Computed values

Calculations on RhPdO2 delafossite with AM05 yield a volume of 11.9 Å³ per atom.

With DFT (PBEsol), we obtain for YRu2GeP (space group I4mm, tetragonal) (remark: doubtful: it relaxed to a cell whose proportions differ from the given one's by over 8%) a volume of 16.3 Å³ per atom.

With rev-vdW-DF2, we obtain for Ba4SrTe5 (space group R-3m) (+2.4% uniaxial strain along [0001]) a volume of 42.4 Å³ per atom.

With DFT (LDA), we obtain for Na2TlInBr4 (space group P2/m) (+3% uniaxial strain along [100]) a volume of 28.7 Å³ per atom.

Calculations on NaAgGe2H6 (space group Pm, monoclinic) with DFT (PBEsol) yield a volume of 13.8 Å³ per atom.

With AM05, we obtain for KIrS2 (space group P-3m1, trigonal) a volume of 20.0 Å³ per atom.

Calculations on Gd2S3-type scandium oxide with rigid-ion Morse (force field) yield a volume of 11.2 Å³ per atom. In the lab, Sc2O3 (Ia-3) shows a volume of 11.92 Å³/atom (diffraction).

Calculations on CaLu2Ru (space group P4/mmm, tetragonal) with optB88-vdW yield a volume of 26.1 Å³ per atom.

With DFT (PBEsol), we obtain for Ta2Mo3 (space group I4/mmm, tetragonal) a volume of 16.1 Å³ per atom.

With MACE-MPA-0+D3(BJ) (machine-learned potential), we obtain for cesium calcium bromide (space group P4/mbm, tetragonal) a volume of 36.5 Å³ per atom.

Calculations on Ca2VN3 (space group C2/c, monoclinic) with HSEsol yield a volume of 13.8 Å³ per atom.

Calculations on Na6Al2As3P (space group Cm, monoclinic) with DFT (PBEsol) yield a volume of 23.5 Å³ per atom.